{"compound": "ZrSnO4", "space_group": "C2/c", "system": "(110) face, 9.2 Å film", "method": "DFT (LDA)", "ionisation energy [eV]": 6.5}
{"compound": "CsAlCl4", "space_group": "Pnma", "system": "(100) face, 11.6 Å film", "method": "r2SCAN+rVV10", "ionisation energy [eV]": 7.2}
{"compound": "RbBi2Br7", "space_group": "P-1", "system": "(100) surface, 14.7 Å film", "method": "DFT (LDA)", "ionisation energy [eV]": 6.6}
{"compound": "ZrSn2Se6", "space_group": "R-3", "system": "2D sheet, 2 layers", "method": "DFT-r2SCAN", "ionisation energy [eV]": 6.4}
{"compound": "Cd3ZnTe4", "space_group": "Pmc21", "system": "(110) surface, 8.6 Å film", "method": "DFT-r2SCAN", "ionisation energy [eV]": 5.5}
{"compound": "GaNbO4", "space_group": "Pnc2", "system": "(110) surface, 8.5 Å film", "method": "TASK", "ionisation energy [eV]": 8.5}
{"compound": "Cu2GeSe3", "space_group": "Cmc21", "system": "(110) face, 11.7 Å film", "method": "OFR2", "ionisation energy [eV]": 4.9}
{"compound": "Pb4SnS4Se", "space_group": "Imm2", "system": "(010) surface, 11.8 Å film", "method": "HISS+SOC", "ionisation energy [eV]": 4.9}
{"compound": "LiBa2CuP2", "space_group": "P-6m2", "system": "(11-20) face, 6.4 Å film", "method": "r2SCAN+D3(BJ)", "ionisation energy [eV]": 3.0}
{"compound": "PtSSe", "space_group": "Cm", "system": "2D sheet, 2 layers", "method": "SCAN+rVV10", "remark": "doubtful", "ionisation energy [eV]": 5.6}
{"compound": "CsHS", "space_group": "I4/m", "system": "(101) face, 12.0 Å film", "method": "AM05", "ionisation energy [eV]": 4.0}
{"compound": "Zn2SiF8", "space_group": "C2/m", "system": "(001) surface, 8.5 Å film", "method": "HISS", "ionisation energy [eV]": 11.0}
{"compound": "ZrSe2Cl2", "space_group": "C2/m", "system": "2D sheet, 2 layers", "method": "DFT (LDA)", "ionisation energy [eV]": 6.0}
{"compound": "HgZn2Se3", "space_group": "Cc", "system": "(010) surface, 12.3 Å film", "method": "DFT-r2SCAN", "ionisation energy [eV]": 5.8}
{"compound": "Sn3S4Se2", "space_group": "C2/m", "system": "2D sheet, 2 layers", "method": "r2SCAN+D3(BJ)", "ionisation energy [eV]": 6.4}
{"compound": "MgGaAs", "space_group": "C2", "system": "(001) face, 22.5 Å film", "method": "DFT-PBEsol", "ionisation energy [eV]": 3.5}
{"compound": "PbCdSnTe3", "space_group": "Imm2", "system": "(100) face, 4.4 Å film", "method": "DFT-PBEsol", "ionisation energy [eV]": 4.5}
{"compound": "ScOCl", "system": "Te substituting for Cl in a sheet, 1 in 8", "method": "rSCAN", "remark": "doubtful", "ionisation energy [eV]": 6.6}
{"compound": "RhAl3S6", "space_group": "R-3", "system": "(11-20) face, 6.0 Å film", "method": "DFT-HSE06", "ionisation energy [eV]": 6.6}
{"compound": "ScCrO4", "space_group": "I41/amd", "system": "(110) face, 4.8 Å film", "method": "DFT-HSE06", "ionisation energy [eV]": 7.3}
{"compound": "KCuO2", "space_group": "Cmcm", "system": "(100) surface, 8.9 Å film", "method": "DFT-r2SCAN", "ionisation energy [eV]": 3.8}
{"compound": "ceria (CeO2)", "space_group": "Fm-3m", "system": "(311) face, 9.8 Å film", "method": "HISS", "ionisation energy [eV]": 6.7, "experimental value": "CeO2 (Fm-3m): ionisation energy 7.7 eV (film, (111) face, photoelectron spectroscopy)"}
{"compound": "CdHgS2", "space_group": "R-3m", "system": "(10-10) surface, 5.9 Å film", "method": "DFT-PBEsol", "ionisation energy [eV]": 4.4}
{"compound": "YSc2N3", "space_group": "P21/m", "system": "(100) face, 11.3 Å film", "method": "DFT-PBEsol", "ionisation energy [eV]": 3.1}
{"compound": "RbTl2F7", "space_group": "Cmmm", "system": "(100) face, 13.8 Å film", "method": "DFT-r2SCAN", "ionisation energy [eV]": 9.0}
{"compound": "MgCd4O5", "space_group": "I4/m", "system": "(001) surface, 6.9 Å film", "method": "DFT-PBEsol", "ionisation energy [eV]": 4.9}
{"compound": "CsBeCl3", "space_group": "C2/m", "system": "(110) surface, 14.0 Å film", "method": "DFT-PBEsol", "ionisation energy [eV]": 6.5}
{"compound": "CoS2O6F2", "space_group": "P-3", "system": "2D sheet, 1 layer", "method": "r2SCAN+rVV10", "ionisation energy [eV]": 6.4}
{"compound": "NaNpCO5", "space_group": "Pmn21", "system": "(100) face, 9.7 Å film", "method": "HISS", "ionisation energy [eV]": 4.0}
{"compound": "ZrPtSe4", "space_group": "C2/m", "system": "sheet, 2 layers", "method": "EV93", "ionisation energy [eV]": 5.0}
{"compound": "TlCuZrSe3", "space_group": "Cmcm", "system": "(110) face, 11.0 Å film", "method": "HISS+SOC", "ionisation energy [eV]": 5.7}
{"compound": "Hf2SnS4Se2", "space_group": "Cm", "system": "2D sheet, 1 layer", "method": "rev-vdW-DF2", "remark": "doubtful", "ionisation energy [eV]": 6.3}